First-principles data

At the DFT-r2SCAN level, Ba5AgZn4 in #123 shows a lattice constant a of 4.087 Å, a unit-cell parameter c of 20.35 Å, a ρ_calc of 5.157 g/cm3, an average nearest-neighbor distance ⟨dNN⟩ of 3.530 Å and a min. internuclear distance of 3.524 Å. At the DFT-HSE06 level, the Te_S defect in RuPS in #14 (1/12 substitution) shows a lattice constant a of 5.733 Å, a length of lattice vector b of 5.783 Å, a unit-cell parameter c of 5.812 Å, a mean distance between the dopant and its 4 nearest neighbours of 2.447 Å and a ΔV_atom/V_atom of 2.007 %. According to DFT-PBEsol, Mn2Zn5Ga in #55 has a lattice constant a of 5.318 Å, a length of lattice vector b of 10.63 Å and a unit-cell parameter c of 3.715 Å. According to r2SCAN+rVV10, the S_C defect (site 1 of 2) in carbon in #166 (3.57% S doping) has a lattice constant a of 2.474 Å, a unit-cell parameter c of 21.52 Å, a mean distance between the dopant and its 3 nearest neighbours of 1.717 Å and a ΔV_atom/V_atom of 5.656 %. According to DFT-r2SCAN, Ta2Mn3Ni in #166 has a lattice constant a of 4.677 Å, a unit-cell parameter c of 12.12 Å, a ρ_calc of 12.70 g/cm3, an average nearest-neighbor distance ⟨dNN⟩ of 2.493 Å and an average distance between Mn and its 6 nearest neighbours of 2.369 Å. According to DFT-r2SCAN, Au7In6Sb2 in P-3m1 has a lattice constant a of 4.581 Å and a unit-cell parameter c of 19.19 Å. According to DFT-HSE06, the Ga_Al defect in MgZrIrAl in #216 (25% Ga doping) has a lattice constant a of 6.401 Å, a mean distance between the dopant and its 8 nearest neighbours of 2.779 Å and a ΔV_atom/V_atom of -0.117 %. At the DFT-PBEsol level, hexagonal tungsten trioxide in #191 shows a lattice constant a of 7.389 Å and a unit-cell parameter c of 3.800 Å. Measurements on it find a = 7.298, c = 3.899 Å (powder, diffraction). According to DFT-r2SCAN, Sn4Sb3Te in Cmmm has a lattice constant a of 8.709 Å, a length of lattice vector b of 12.33 Å and a unit-cell parameter c of 4.391 Å. According to DFT-r2SCAN, CaPtGe in P213 has a lattice constant a of 6.461 Å, a ρ_calc of 7.580 g/cm3, an average nearest-neighbor distance ⟨dNN⟩ of 2.645 Å and a min. internuclear distance of 2.380 Å. According to DFT-r2SCAN, I substituting for Te (site 1 of 2) in In4BiTe3 in I4/mmm (1 in 12) has a lattice constant a of 6.270 Å, a unit-cell parameter c of 12.50 Å, a mean distance between the dopant and its 6 nearest neighbours of 3.259 Å and a ΔV_atom/V_atom of 1.390 %. At the r2SCAN+D3(BJ) level, the Sb_Bi defect (site 1 of 2) in bismuth disulfide in #12 (1/12 substitution) shows a lattice constant a of 15.76 Å, a length of lattice vector b of 4.015 Å, a unit-cell parameter c of 11.42 Å, a mean distance between the dopant and its 5 nearest neighbours of 2.710 Å and a ΔV_atom/V_atom of -0.112 %. According to DFT-r2SCAN, La2RhGe in #38 has a lattice constant a of 4.327 Å, a length of lattice vector b of 4.402 Å and a unit-cell parameter c of 10.68 Å. At the DFT-r2SCAN level, Mg2Sc3GaO8 in Cm shows a lattice constant a of 17.04 Å, a length of lattice vector b of 3.336 Å and a unit-cell parameter c of 5.781 Å. At the DFT-r2SCAN level, the S_Br defect in Cs2MoBr6 in #225 (1/24 substitution) shows a lattice constant a of 10.83 Å, a ⟨dNN⟩ at the dopant site of 2.116 Å and a ΔV_atom/V_atom of 0.362 %. According to DFT-r2SCAN, the Lu_Nb defect in B-niobium pentoxide in #15 (1/8 substitution) has a lattice constant a of 12.90 Å, a length of lattice vector b of 4.936 Å, a unit-cell parameter c of 5.688 Å, a mean distance between the dopant and its 6 nearest neighbours of 2.184 Å and a ΔV_atom/V_atom of 3.402 %.